Computed values

crystal; space group; system; experiment; theory; remark; result
Mg₂ScPd₂; C2/m, #12; -; -; MS-B86bl; -; formation energy -0.64 eV/atom
AlPGeS; P3m1, #156; -; -; RPA@r²SCAN; -; formation energy -0.63 eV/atom
La₂RhGa; Amm2, #38; -; -; PBEsol; -; formation energy -0.63 eV/atom
CaMg₂Ag₂; I4/mmm, #139; biaxially strained by +1% in the (100) plane; -; r2SCAN; doubtful: the k-mesh, or the interpolation on it, may be too coarse; strain normal to the (100) plane -1.274 %
ZrAuCu₄; F4̄3m, #216; biaxially strained by +1.6% in the (111) plane; -; PBEsol; -; volume 13.8 Å³/atom
Ga₂Se₂Te; I4₁md, #109; ε_[001] = -0.5%, uniaxial; unstrained Ga2Se2Te (I41md): a = 7.261, c = 10.72 Å (diffraction); r2SCAN; -; "lattice constant a 7.348 Å; lattice constant c 10.77 Å; density 4.854 g/cm³; mean distance to the nearest neighbour 2.451 Å; shortest distance from Se to its first shell of neighbours 2.422 Å; longest distance from Se to its first shell of neighbours 2.474 Å"
YSc₃C₂; R3̄m, #166; -; -; r2SCAN; -; "density of states within about 0.4 eV of the Fermi level 0.671 states/eV per atom; highest zone-centre vibration of the computed cell 568.4 cm⁻¹; energy of mixing from Y2C and Sc2C in the R-3m structure 19.82 meV/atom"
CsRbKNaS₂; Pmm2, #25; -; -; WC; -; volume 31.3 Å³/atom
TaWSe2Te2; P3m1; +0.5% biaxial strain in the (0001) plane; -; LDA; -; density of states within about 0.2 eV of the Fermi level 0.511 states/eV per atom
cubic gallium nitride; -; -; static permittivity 9.3 (zincblende); r2SCAN; -; static dielectric constant 9.9
La3Te2S; P-3m1; at 6 GPa; -; PBEsol; -; phonon-limited resistivity at 300 K 27.8 μΩ cm
Sr₂LiSi; Amm2, #38; lattice fixed to that of Sr₂CuSi; -; vdW-DF3-opt1; -; "density of states within about 0.2 eV of the Fermi level 0.714 states/eV per atom; mean Fermi velocity 2.541 10⁵ m/s"